## PtS3SeTa [P3m1, no. 156]
rVV10 results
volume: 20.6 Å³/atom

## HfScAg8 [P4/m]
optB88-vdW results
volume: 17.9 Å³/atom

## HfS3Se3Zr2 [P1, no. 1]
MACE-MPA-0+D3(BJ) (machine-learned potential) results
E_f: -1.52 eV atom⁻¹

## AuNiSb [F-43m]
DFT (r2SCAN) results
electronic density of states near the Fermi level (within about 0.2 eV): 0.508 states/eV per atom
mean Fermi velocity ⟨vF⟩: 7.919 10⁵ m/s
polarization-averaged intraband plasma energy: 6.987 eV
directionally averaged resistivity–mean free path product: 8.508 10⁻¹⁶ Ω m²

## SSeW [P-6m2, no. 187], +2.4% shear deformation between [1-100] and [0001]
r2SCAN+D3(BJ) results
remark: without LO-TO splitting
highest phonon wavenumber at q = 0 (without LO–TO splitting): 431 cm⁻¹
lab value: SSeW (Janus 2H-type monolayer, P3m1): highest zone-centre phonon = 423 cm⁻¹ (monolayer, 10 K, Raman)

## Al4Ge2Sc3 [P-62m, no. 189]
AM05 results
E_f: -0.54 eV atom⁻¹

## Ag3Al [Pmm2, no. 25]
MS-B86bl results
remark: doubtful: the k-mesh, or the interpolation on it, may be too coarse
electronic density of states near the Fermi level (within about 0.2 eV): 0.313 states/eV per atom

## Li2Ba2ZrS5 [C2/m]
DFT (LDA) results
hole conductivity effective mass (directional harmonic mean): 0.640 mₑ

## C3Ti2V [P4/mmm, no. 123]
PBEsol+DMFT results
maximum long-time d-shell magnetic moment in the paramagnetic phase: 0.152 Bohr magnetons
maximum equal-time d-shell moment: 1.722 Bohr magnetons
quasiparticle mass renormalization: 1.125

## AsGaSiTe [P3m1, no. 156]
DFT (LDA) results
E_f: -0.10 eV atom⁻¹

## MgZnSi2P4 [I-4]
GLLB-SC results
calculated electronic band gap: 2.37 eV

## AgMg4Rh [P4/mmm, no. 123], under 1.5 GPa
DFT (r2SCAN) results
(V − V0)/V0: -2.173 %

## alpha-sodium aluminate
SevenNet-0 (machine-learned potential) results
volume: 9.7 Å³/atom

## LaRb2S4Sc [P2/m, no. 10]
MACE-MPA-0 (machine-learned potential) results
incompressibility: 40 GPa

## TiSiO4 [Cmmm], at 10 GPa
DFT (PBEsol) results
lowest zone-centre optic mode frequency (negative when imaginary): 135.7 cm⁻¹
lattice thermal conductivity at 300 K, averaged over x, y and z: 34.61 W/mK
isotropic average of the lattice thermal conductivity tensor at 300 K in the absence of isotopic disorder: 35.00 W/mK

## BaBrLuO6 [P312, no. 149], under 9 GPa
vdW-DF2 results
volume: 15.2 Å³/atom